Within r2SCAN+rVV10, Al2Si2O9H4 [Cc, #9] (remark: without LO-TO splitting) is found to have a highest optical phonon frequency at Γ of 3867 1/cm. Experimentally, Al2Si2O9H4 (P1) has a highest zone-centre phonon of 3684 cm⁻¹ (powder, Raman).

Ga2CuAgO4 [P-6m2, #187] was studied in r²SCAN (remark: without LO-TO splitting), where its highest optical phonon frequency at Γ equals 740 1/cm.

AlRbAs2O7 [P-1, #2] was studied in r²SCAN (remark: without LO-TO splitting), where its highest optical phonon frequency at Γ equals 996 1/cm.

ordered MgIn0.5Al0.5F4 [C2/m, #12] was studied in r²SCAN (remark: has imaginary modes; without LO-TO splitting), where its highest optical phonon frequency at Γ equals 673 1/cm.

Within r²SCAN, PtBi2SrO6 [R3, #146] (remark: has imaginary modes; without LO-TO splitting) is found to have a highest optical phonon frequency at Γ of 641 1/cm.

Within r²SCAN, NbInO4 [Pnc2, #30] (remark: without LO-TO splitting) is found to have a highest optical phonon frequency at Γ of 837 1/cm. Experimentally, NbInO4 (P2/c) has a highest zone-centre phonon of 817 cm⁻¹ (powder, Raman spectroscopy).

Within r²SCAN, ordered In0.5Al0.5N [I-42d, #122] (remark: without LO-TO splitting) is found to have a highest optical phonon frequency at Γ of 702 1/cm.

Within r²SCAN, Zn4P6N12S [I-43m, #217] (remark: without LO-TO splitting) is found to have a highest optical phonon frequency at Γ of 1137 1/cm.

Within r²SCAN, Mg2RhIrO6 [R3] (remark: without LO-TO splitting) is found to have a highest optical phonon frequency at Γ of 631 1/cm.

Ba6P3O [Cmc21] was studied in r2SCAN+rVV10 (remark: without LO-TO splitting), where its highest optical phonon frequency at Γ equals 319 1/cm.

Within r2SCAN+rVV10, AgTmP2Se6 [P-31c, #163] (remark: without LO-TO splitting) is found to have a highest optical phonon frequency at Γ of 474 1/cm.

Within r²SCAN, ZnBeS2 [P3m1] (remark: without LO-TO splitting) is found to have a highest optical phonon frequency at Γ of 561 1/cm.

ordered Sr0.75Ca0.25CuO2 [Pmmm, #47] was studied in r²SCAN (remark: has imaginary modes; without LO-TO splitting), where its highest optical phonon frequency at Γ equals 601 1/cm.

In2CuS4 [I-4, #82] was studied in r²SCAN (remark: without LO-TO splitting), where its highest optical phonon frequency at Γ equals 315 1/cm.

Within r²SCAN, ordered Cd0.8Zn0.2S [R3m, #160] (remark: without LO-TO splitting) is found to have a highest optical phonon frequency at Γ of 326 1/cm.

Within r²SCAN, CuYO3 [P63cm, #185] (remark: has imaginary modes; without LO-TO splitting) is found to have a highest optical phonon frequency at Γ of 750 1/cm.

Within r2SCAN+rVV10, Sr4Se3S [R-3m] (remark: without LO-TO splitting) is found to have a highest optical phonon frequency at Γ of 245 1/cm.

Within r²SCAN, ZnZr5Sb3 [P63/mcm, #193] (remark: without LO-TO splitting) is found to have a highest optical phonon frequency at Γ of 260 1/cm.

CoS2C2N2 [C2/m, #12] was studied in r2SCAN+rVV10 (remark: without LO-TO splitting), where its highest optical phonon frequency at Γ equals 2199 1/cm.

Pt2MnO6 [P-31m, #162] was studied in r²SCAN (remark: without LO-TO splitting), where its highest optical phonon frequency at Γ equals 671 1/cm.

Within r2SCAN+rVV10, SnCa3Se4 [P4/mmm, #123] (remark: without LO-TO splitting) is found to have a highest optical phonon frequency at Γ of 206 1/cm.

BaAgAuTe2 [Cmme] was studied in r2SCAN+rVV10 (remark: has imaginary modes; without LO-TO splitting), where its highest optical phonon frequency at Γ equals 195 1/cm.

AuSb2O6 [P42/mnm, #136] was studied in r²SCAN (remark: has imaginary modes; without LO-TO splitting), where its highest optical phonon frequency at Γ equals 759 1/cm.

ordered CuGe0.75Si0.25O3 [Pmm2, #25] was studied in r2SCAN+rVV10 (remark: without LO-TO splitting), where its highest optical phonon frequency at Γ equals 1023 1/cm.

CsCl-type LaZn [Pm-3m] was studied in r²SCAN (remark: has imaginary modes; without LO-TO splitting), where its highest optical phonon frequency at Γ equals 117 1/cm.

Within r2SCAN+U, gillespite II (FeBaSi4O10) (remark: without LO-TO splitting) is found to have a highest optical phonon frequency at Γ of 1177 1/cm.

Within r²SCAN, natisite-type TiLi2GeO5 (remark: has imaginary modes; without LO-TO splitting) is found to have a highest optical phonon frequency at Γ of 863 1/cm.

Li4FeSnO6 [C2] was studied in r2SCAN+U (remark: has imaginary modes; without LO-TO splitting), where its highest optical phonon frequency at Γ equals 614 1/cm.

Cu2NiF5 [Cmcm] was studied in r2SCAN+U (remark: without LO-TO splitting), where its highest optical phonon frequency at Γ equals 499 1/cm.

Within r2SCAN+rVV10, In2Se3 [I41md] (remark: without LO-TO splitting) is found to have a highest optical phonon frequency at Γ of 247 1/cm. Measurements on In2Se3 (3-layer polytype, R3m) find a highest zone-centre phonon of 247.5 cm⁻¹ (powder, Raman).

Mg6Ba4F19 [I23, #197] was studied in r²SCAN (remark: has imaginary modes; without LO-TO splitting), where its highest optical phonon frequency at Γ equals 495 1/cm.

Within r²SCAN, ZnBa2Ge2O7 [P-421m, #113] (remark: without LO-TO splitting) is found to have a highest optical phonon frequency at Γ of 837 1/cm.